PBE+D3 run on MgTe2O5 in Pbcn finished: lattice constant a = 7.309 Å, length of lattice vector b = 10.693 Å, c-axis lattice parameter = 5.976 Å; vs expt.: a = 7.239, b = 10.658, c = 5.988 Å (295 K, diffraction, on the paper's own axes)
DFT-HSE06 run on tetragonal K3NaSn3Se8 in P4/nbm finished: lattice constant a = 8.315 Å, c-axis lattice parameter = 13.815 Å
HSE06+D3 run on stannite-type CZGSe finished: lattice constant a = 5.515 Å, c-axis lattice parameter = 11.099 Å; vs expt.: a = 5.606 Å (reported as stannite, Cu/Zn disorder likely, X-ray diffraction)
vdW-DF-cx run on Si (elemental silicon) finished: lattice constant a = 5.448 Å; vs expt.: a = 5.431 Å (diamond cubic, 300 K)
r2SCAN+D3 run on orthorhombic Sr4V2O4(Se2O5)(SeO3)4 in Fdd2 finished: lattice constant a = 12.119 Å, length of lattice vector b = 24.995 Å, c-axis lattice parameter = 12.734 Å; vs expt.: a = 12.158, b = 25.161, c = 12.859 Å (296 K, diffraction, on the paper's own axes)
r2SCAN0 run on tetragonal ZrAu2 in I4/mmm finished: lattice constant a = 3.556 Å, c-axis lattice parameter = 8.788 Å; vs expt.: a = 3.53 Å (MoSi2 type)
vdW-DF3-opt2 run on perovskite MgNi3C finished: lattice constant a = 3.797 Å; vs expt.: a = 3.811 Å (cubic antiperovskite)
SCAN run on Ba2BiInS5 in Cmc21 finished: lattice constant a = 4.184 Å, length of lattice vector b = 18.516 Å, c-axis lattice parameter = 12.837 Å; vs expt.: a = 4.253, b = 18.252, c = 12.685 Å (293 K, diffraction, on the paper's own axes)
HSE06+D3 run on perovskite YTiO3 in Pnma finished: lattice constant a = 5.674 Å, length of lattice vector b = 7.503 Å, c-axis lattice parameter = 5.259 Å; vs expt.: a = 5.692, b = 7.623, c = 5.343 Å (290 K, X-ray diffraction, on the paper's own axes)
DFT (LDA) run on CsSc(SeO3)2 in Pnma finished: lattice constant a = 17.157 Å, length of lattice vector b = 5.566 Å, c-axis lattice parameter = 6.726 Å; vs expt.: a = 17.48, b = 5.604, c = 6.992 Å (298 K, diffraction, on the paper's own axes)
MS2 run on CrB in Cmcm finished: lattice constant a = 2.906 Å, length of lattice vector b = 7.804 Å, c-axis lattice parameter = 2.903 Å; vs expt.: a = 2.972, b = 7.865, c = 2.93 Å (powder, X-ray diffraction, on the paper's own axes)
r2SCAN+D3 run on cubic Ru2TiSi in Fm-3m finished: lattice constant a = 5.933 Å; vs expt.: a = 5.96 Å (L2_1, powder, XRD Rietveld refinement)
DFT-PBE run on caesium silver antimony chloride double perovskite finished: lattice constant a = 10.844 Å; vs expt.: a = 10.701 Å (powder X-ray diffraction)
MS2 run on ZnO (zinc(II) oxide) finished: lattice constant a = 3.231 Å, c-axis lattice parameter = 5.211 Å; vs expt.: a = 3.25, c = 5.206 Å (wurtzite, powder, biosynthesised at pH 12, crystallite size about 15 nm, X-ray diffraction)
DFT-r2SCAN run on LiBO2 in P21/c finished: lattice constant a = 5.813 Å, length of lattice vector b = 4.352 Å, c-axis lattice parameter = 6.441 Å, β = 114.55 degrees; vs expt.: a = 5.853, b = 4.346 Å (monoclinic, infinite BO2 chains, single crystal, P2_1/c setting, single-crystal XRD, on the paper's own axes)
vdW-DF-cx run on FeAl2O4 in Fd-3m finished: lattice constant a = 8.152 Å; vs expt.: a = 8.12 Å (H1_1 (spinel type), diffraction)
PBE0 run on monoclinic Li3NiCoMnO6 in C2 finished: lattice constant a = 4.943 Å, length of lattice vector b = 8.542 Å, c-axis lattice parameter = 5.010 Å, β = 109.35 degrees
HSE06+D3 run on CaMg2 in P63/mmc finished: lattice constant a = 6.074 Å, c-axis lattice parameter = 10.052 Å; vs expt.: a = 6.225, c = 10.18 Å (hexagonal, X-ray diffraction)
BEEF-vdW run on hexagonal Zn2Mo3O8 in P6_3mc finished: lattice constant a = 5.833 Å, c-axis lattice parameter = 10.102 Å; vs expt.: a = 5.776 Å (synchrotron powder diffraction)
MS2 run on rock-salt HfN in Fm-3m finished: lattice constant a = 4.505 Å; vs expt.: a = 4.525 Å
RPBE run on iseite (Mn2Mo3O8) finished: lattice constant a = 5.863 Å, c-axis lattice parameter = 10.423 Å; vs expt.: a = 5.798, c = 10.271 Å (single crystal, 300 K, single-crystal X-ray diffraction)
DFT-PBEsol run on Gd2O3 in Ia-3 finished: lattice constant a = 10.724 Å; vs expt.: a = 10.797 Å (C-type (cubic Mn2O3 type))
revTPSS run on xenotime yttrium orthophosphate in I4_1/amd finished: lattice constant a = 6.935 Å, c-axis lattice parameter = 6.031 Å; vs expt.: a = 6.894, c = 6.052 Å (tetragonal)
vdW-DF3-opt2 run on 3R-LaCuO2 finished: lattice constant a = 3.837 Å, c-axis lattice parameter = 16.952 Å; vs expt.: a = 3.833, c = 17.092 Å (delafossite)